[r2SCAN-L] Cu₂InScO₄ [C2/m, #12] (remark: doubtful: it includes the strain energy of another functional's geometry): formation energy = -1.91 eV atom⁻¹
[MACE-MPA-0+D3(BJ) (machine-learned potential)] CaMgPt₂O₆ [R3, #146]: frequency of the lowest Γ-point optical mode (negative values denote imaginary frequencies) = 154.3 cm-1
[DFT-r2SCAN] Y3LuB4 [Cm], +1.6% biaxial strain in the (001) plane: DOS within ~0.2 eV of E_F = 0.586 states/eV per atom, strain energy per atom = 5.959 meV per atom, ⟨σ_∥⟩ (tension positive) = 3.123 GPa
[optB88-vdW] MgLaAl₂ [P4/mmm, #123]: frequency of the lowest Γ-point optical mode (negative values denote imaginary frequencies) = 92.03 cm-1
[DFT-HSE06] In₃GaSeS₃ [Pm, #6], biaxial ε_∥ = -1%, (001) plane (remark: without LO-TO splitting): highest optical phonon frequency at Γ = 352 cm-1
[CHGNet 0.3.0 (machine-learned potential)] ordered GaSb₀.₇₅P₀.₂₅ [P4̄3m, #215], uniaxially strained by -3% along [111] (remark: without LO-TO splitting): highest optical phonon frequency at Γ = 252 cm-1
[DFT-HSE06] Mg₂ScAg [P4/mmm, #123]: calculated band-gap energy = 0.00 eV
[DFT-r2SCAN] ordered Sr₀.₅Ca₀.₅Sb₂ [P1̄, #2], +1% biaxial strain in (001), no Poisson relaxation (remark: without LO-TO splitting): highest optical phonon frequency at Γ = 168 cm-1
[r2SCAN+rVV10] Zr₃MnO [Pm3̄m, #221], uniaxially strained by -2% along [110]: cell volume per atom = 17.3 Å³ per atom
[DFT-PBEsol] Li₂MgCdSb₂ [P4̄m2, #115]: elastic stiffness constant C13 = 27.45 GPa, elastic stiffness constant C33 = 67.38 GPa, elastic stiffness constant C44 = 29.18 GPa, Poisson's ratio (Hill) = 0.244, longitudinal wave speed c_L in a polycrystal = 4.065 km s⁻¹, shear sound speed (polycrystalline) = 2.365 km s⁻¹
[MACE-MPA-0 (machine-learned potential)] ScInCdSe₃ [Cmcm, #63] (remark: without LO-TO splitting): highest optical phonon frequency at Γ = 228 cm-1
[r2SCAN+D3(BJ)] Zn₆SSe₅ [P3m1, #156]: directionally averaged hole effective mass (harmonic mean) = 0.367 m_0
[HLE17] ZB InP, [110], [001] shear strain component = +1.2%: calculated minimum vertical band gap = 0.897 eV; vs experimental value: unstrained InP (cubic (-43m), F-43m): band gap = 1.35 eV
[SevenNet-0 (machine-learned potential)] KHI₂ [R3̄m, #166] (remark: doubtful: it relaxed to a cell whose proportions differ from the given one's by over 8%): formation energy = -0.82 eV atom⁻¹
[r2SCAN+rVV10] TiSn₂Se₆ [C2/m, #12]: cell volume per atom = 25.2 Å³ per atom
[PET-OMAD-S (machine-learned potential)] In2Ga2AlSb5 [I-4m2]: formation energy = -0.09 eV atom⁻¹
[DFT-PBEsol] LiYTeSe [R3m, #160]: frequency of the lowest Γ-point optical mode (negative values denote imaginary frequencies) = 103.6 cm-1, mean electronic dielectric constant ε_∞ = 8.427, directionally averaged long-wavelength refractive index = 2.903, n_e − n_o = -0.332
[DFT-PBEsol] CaMg₃C₆ [Pm, #6]: electron effective mass m* = 0.57 m_0
[DFT-PBEsol] IrGaS [Pmn2₁, #31]: directionally averaged hole effective mass (harmonic mean) = 0.306 m_0, G_H = 90.31 GPa, modulus of elasticity (Hill average) = 226.1 GPa, Poisson's ratio (Hill) = 0.252, longitudinal wave speed c_L in a polycrystal = 5.166 km s⁻¹
[DFT-HSE06] Ga₄AlP₂As₃ [R3m, #160], biaxial ε_∥ = -1.5%, (0001) plane (remark: without LO-TO splitting): highest optical phonon frequency at Γ = 436 cm-1
[DFT-PBEsol] RbK₂ReO₄ [I4̄, #82]: directionally averaged hole effective mass (harmonic mean) = 4.793 m_0, G_H = 14.47 GPa, modulus of elasticity (Hill average) = 37.73 GPa, elastic stiffness constant C11 = 79.21 GPa, elastic stiffness constant C12 = 26.63 GPa
[DFT-PBEsol] La₃YAs₄ [Cmmm, #65], lattice fixed to that of La₃YSb₄ (remark: without LO-TO splitting): highest optical phonon frequency at Γ = 149 cm-1
[SevenNet-0 (machine-learned potential)] Sr₂AuGa₃ [P6̄m2, #187] (remark: without LO-TO splitting): highest optical phonon frequency at Γ = 167 cm-1
[SCAN] CdLaYAl [F4̄3m, #216]: calculated band-gap energy = 0.00 eV
[MACE-MPA-0 (machine-learned potential)] LaGe₂ [R3̄m, #166]: cell volume per atom = 25.6 Å³ per atom
[optB86b-vdW] ZrPt₂S₃Se₃ [P3m1, #156]: formation energy = -0.75 eV atom⁻¹
[DFT (LDA)] Ca₂Au₂Ag₂SiGe₃ [C2, #5] (remark: doubtful: it includes the strain energy of another functional's geometry): ΔE_mix vs. I4̄m2 CaAuAgGe₂ and I4̄m2 CaAuAgSi₂ = -1.157 meV per atom
[DFT-r2SCAN] WCu4 [I4/mmm]: theoretical density = 11.73 g/cc, mean distance to the closest neighbouring atom = 2.534 Å, lattice parameter a = 2.602 Å, unit-cell parameter c = 18.32 Å, mean distance d_avg of the 12 nearest atoms from the W site = 2.677 Å
[DFT-PBEsol] Na2ScBiS4 [P2/m]: formation energy = -1.28 eV atom⁻¹
[DFT-r2SCAN] LaCo3Pd2 [Cmmm], -1% uniaxial strain along [010]: magnetization M = 0.85 Bohr magnetons per atom
[DFT (LDA)] ZnCuSi [F4̄3m, #216]: formation energy = 0.08 eV atom⁻¹
[DFT-HSE06] CaAu₂Si₂ [I4/mmm, #139]: cell volume per atom = 18.9 Å³ per atom; vs experimental value: volume = 18.70 Å³/atom (diffraction)